DFT results

Formula; Symmetry; Theory; E_form [eV atom⁻¹]; experiment
AuBr6Cs2Fe; I4/mmm, #139; r²SCAN+rVV10; -1.1; -
AgTe2Tl3; P2_1/m, #11; r²SCAN+rVV10; -0.3; AgTe2Tl3 (P21/c): formation enthalpy = -147.3 kJ/mol (298 K, EMF)
Hg2Li3Te4Tl; P-3m1, #164; r2SCAN meta-GGA; -0.7; -
BaCrF4; C2/m, #12; r²SCAN+U; -3.4; -
ReO3; Pmmm; r2SCAN meta-GGA; -1.7; ReO3 (Pm-3m): formation enthalpy = -611.3 kJ/mol (298 K)
AsBO6Ti; P-1, #2; HSE06 hybrid DFT; -2.2; -
Ba2Sb2V; Ibam, #72; r²SCAN+rVV10; -0.9; -
Ag2Ba2STe2; R-3m, #166; DFT (PBE); -1.2; -
LiMn2O3; Cmc2_1, #36; r2SCAN meta-GGA; -1.9; -
AuCu4Tm; F-43m, #216; r2SCAN meta-GGA; -0.4; -
HfZrI6; P31m; r²SCAN+rVV10; -1.1; -
Ba5Mn3O12; R-3m, #166; r²SCAN+U; -2.5; -